First-principles data

With r²SCAN, we obtain for O substituting for N (next to 3 Al and 1 In) in InAlN2 (Pmn21) (6.25% O) a length of lattice vector a of 3.294 angstrom, a b-axis length of 5.903 angstrom, a cell length c of 5.287 angstrom, a ⟨d⟩ from the doped site to its 4 NNs of 2.079 angstrom and a lattice volume change on a per-atom basis of 0.792 %.
Calculations on orthorhombic In4PAs2Sb (Pmm2) with PBE yield a length of lattice vector a of 4.410 angstrom, a b-axis length of 8.855 angstrom, a cell length c of 6.225 angstrom, a volumetric mass density of 5.204 g/cm^3, a ⟨d_NN⟩ of 2.658 angstrom and an average distance d_avg from In to the 4 nearest atoms of 2.706 angstrom.
With PBEsol, we obtain for rhombohedral GeSb2Se4 (R-3m) a length of lattice vector a of 3.852 angstrom and a cell length c of 38.28 angstrom.
With PBEsol, we obtain for orthorhombic PbCsBr3 a length of lattice vector a of 9.677 angstrom, a b-axis length of 4.543 angstrom, a cell length c of 16.64 angstrom, a volumetric mass density of 5.263 g/cm^3, a ⟨d_NN⟩ of 3.084 angstrom and a shortest interatomic contact of 2.857 angstrom. Experimentally, PbCsBr3 (Pnma) has a = 8.261 Å (powder XRD, on the paper's own axes) and a density of 4.86 g/cm³ (orthorhombic).
Calculations on a Sr-on-K substitution in tetragonal PdK2Cl4 (P4/mmm) (1-in-8 doping, with +0.75% equibiaxial strain parallel to (001)) with PBEsol yield a length of lattice vector a of 7.037 angstrom, a cell length c of 4.007 angstrom, a ⟨d⟩ from the doped site to its 8 NNs of 3.025 angstrom and a lattice volume change on a per-atom basis of -1.683 %.
Calculations on an O-on-F substitution (2-fold site) in tetragonal Mg2NaKF6 (P4/mmm) (x_O = 8.33%) with r²SCAN yield a length of lattice vector a of 3.940 angstrom, a cell length c of 7.936 angstrom, a ⟨d⟩ from the doped site to its 2 NNs of 1.994 angstrom and a lattice volume change on a per-atom basis of 1.137 %.
Calculations on In substituting for W in WMoS2Te2 (P3m1) (1 in 4) with rVV10 yield a length of lattice vector a of 3.457 angstrom, a cell length c of 13.20 angstrom, a ⟨d⟩ from the doped site to its 6 NNs of 2.798 angstrom and a lattice volume change on a per-atom basis of 2.962 %.
With PBE, we obtain for a Se-on-N substitution (next to 1 Ga and 3 In) in rhombohedral GaInN2 (R3m) (1 of 14 replaced) a length of lattice vector a of 3.449 angstrom, a cell length c of 17.07 angstrom, a ⟨d⟩ from the doped site to its 4 NNs of 2.497 angstrom and a lattice volume change on a per-atom basis of 5.825 %.